Calculated properties

Q: What does GW (G0W0 from PBEsol) give for SiC (P3m1) (+3.38% shear strain between [0001] and [1-100])?
A: The calculated energy gap is 2.4 eV.
When unstrained SiC (6H, P63mc) is measured, the band gap is 3.0 eV (UV-Vis-NIR transmission).

Q: What does GLLB-SC give for InP?
A: The calculated energy gap is 1.5 eV.
Experiment gives it a band gap of 1.35 eV (sphalerite, at Γ).

Q: What does PET-OMAD-S (machine-learned potential) give for B2 AlPd (Pm-3m) (+1.6% uniaxial strain along [110])?
A: The E_strain is 1.631 meV atom⁻¹ and the σ_uniaxial (tensile > 0) is 2.372 GPa.

Task: estimate the PBEsol+D3 result for hexagonal ordered GaSe0.5S0.5 (P63mc, No. 186) (uniaxial [1-100] strain of +2%).
Answer: hole effective mass (harmonic mean over directions) 0.266 m_e, E_strain 2.451 meV atom⁻¹ and σ_uniaxial (tensile > 0) 1.846 GPa

Task: estimate the PBEsol result for C11b WSi2.
Answer: cell volume per atom 13 A^3/atom
When WSi2 (I4/mmm) is measured, the volume is 13.48 Å³/atom (diffraction).

Task: estimate the rev-vdW-DF2 result for tetragonal PbAl2Te4 (I422, No. 97).
Answer: electron effective mass 0.16 m_e

Q: What does PBE give for cubic CaSnO3 (Pm-3m, No. 221) (at the lattice parameters of PbSnO3)?
A: The mean nearest-neighbour distance is 2.234 Å and the average distance from the Ca site to its 12 nearest neighbors is 2.918 Å.

Task: estimate the Stillinger-Weber (force field) result for rhombohedral ordered Cd0.6Hg0.4Te (R3m, No. 160) (biaxial ε∥ = -2%, (100) plane).
Answer: cell volume per atom 33 A^3/atom

Q: What does rVV10 give for monoclinic ScB2N3 (C2/m, No. 12)?
A: The calculated energy gap is 0.0 eV.

Task: estimate the r²SCAN+rVV10 result for cubic perovskite PbSnO3 (remark: doubtful).
Answer: hole effective mass (harmonic mean over directions) 1.415 m_e

Task: estimate the LAK result for α-SnSe.
Answer: electron effective mass 0.22 m_e

Q: What does PBE give for rhombohedral TaNb2V2N5 (R3m, No. 160) (at 4 GPa)?
A: The cell volume per atom is 10 A^3/atom.

Task: estimate the r2SCAN result for monoclinic Hf6ZrN7 (C2/m, No. 12) (biaxial ε∥ = +2.4%, (001) plane).
Answer: cell volume per atom 12 A^3/atom

Task: estimate the AM05 result for rhombohedral Hf2Zr2NbO10 (R-3m, No. 166).
Answer: calculated energy gap 0.0 eV

Q: What does LDA give for tetragonal InBN2 (P-4m2, No. 115) (remark: without LO-TO splitting)?
A: The top zone-centre optical mode is 897 cm⁻¹.

Task: estimate the PW91 result for monoclinic PtCoGeSi (Pm, No. 6).
Answer: mean density of states in a window of roughly ±0.2 eV centred on EF 0.242 states/eV per atom